First-principles data

[DFT (PBEsol)] WCu₂Pt in No. 123: Debye temperature Θ_D from the average sound velocity = 215.6 K
[PET-OMAD-S (machine-learned potential)] Li₄H₃I in No. 221: Debye temperature Θ_D from the average sound velocity = 365.6 K
[DFT (PBEsol)] rock-salt SnSb in No. 225: Debye temperature Θ_D from the average sound velocity = 219.4 K; vs expt.: SnSb (rhombohedral, incommensurately modulated superlattice, R-3m): Debye temperature = 208 K (calorimetric, specific heat)
[DFT (PBEsol)] Ba3CaS4 in Pm-3m: Debye temperature Θ_D from the average sound velocity = 280.9 K
[DFT (PBEsol)] KNa3F4 in Pm-3m: Debye temperature Θ_D from the average sound velocity = 419.7 K
[DFT-LDA] LiBaBi in No. 194: Debye temperature Θ_D from the average sound velocity = 207.7 K
[DFT (PBE)] ordered Sc₀.₅In₀.₅N in No. 160: Debye temperature Θ_D from the average sound velocity = 407.2 K
[DFT (PBEsol)] BAlP₂ in No. 115: Debye temperature Θ_D from the average sound velocity = 701.8 K
[DFT (PBEsol)] BaMgS₂ in No. 123: Debye temperature Θ_D from the average sound velocity = 323.8 K
[DFT (PBEsol)] LaGa2 in P6/mmm: Debye temperature Θ_D from the average sound velocity = 335.4 K
[DFT (PBEsol)] AlB₂N₂P in No. 156, -2% (0001) biaxial strain: Debye temperature Θ_D from the average sound velocity = 884.6 K
[DFT (PBEsol)] Al₂BAs₃ in No. 156: Debye temperature Θ_D from the average sound velocity = 417.0 K
[DFT (PBEsol)] wurtzite CdS: Debye temperature Θ_D from the average sound velocity = 217.1 K; vs expt.: Debye temperature = 216 K (calorimetric, low-temperature limit, T = 0; Mn impurity present)
[r2SCAN meta-GGA] WCo₂Al in No. 123: Debye temperature Θ_D from the average sound velocity = 531.5 K
[DFT (PBEsol)] β-Li₃N in No. 194: Debye temperature Θ_D from the average sound velocity = 860.4 K; vs expt.: Li3N (alpha, hexagonal, P6/mmm): Debye temperature = 670 K (single crystal, calorimetric, heat-pulse relaxation calorimetry)
[DFT (PBEsol)] CuAu-ordered GaP₀.₅As₀.₅: Debye temperature Θ_D from the average sound velocity = 376.8 K
[DFT (PBEsol)] ordered Cs₀.₅Na₀.₅F in No. 123: Debye temperature Θ_D from the average sound velocity = 230.9 K
[DFT (PBEsol)] B2 BePd: Debye temperature Θ_D from the average sound velocity = 431.2 K
[PET-OMAD-S (machine-learned potential)] ordered SnSb₀.₂₅As₀.₇₅ in No. 221: Debye temperature Θ_D from the average sound velocity = 229.2 K
[DFT (PBEsol)] TiAl₂ in No. 63: Debye temperature Θ_D from the average sound velocity = 564.1 K
[DFT (PBEsol)] TiAgPt₂ in No. 187: Debye temperature Θ_D from the average sound velocity = 258.8 K
[DFT (PBEsol)] Ga₂BAs₂Sb in No. 119: Debye temperature Θ_D from the average sound velocity = 331.4 K
[DFT (PBEsol)] ordered InP₀.₅Sb₀.₅ in No. 160: Debye temperature Θ_D from the average sound velocity = 226.7 K
[DFT (PBEsol)] Ga₃P₂Sb in No. 119: Debye temperature Θ_D from the average sound velocity = 348.1 K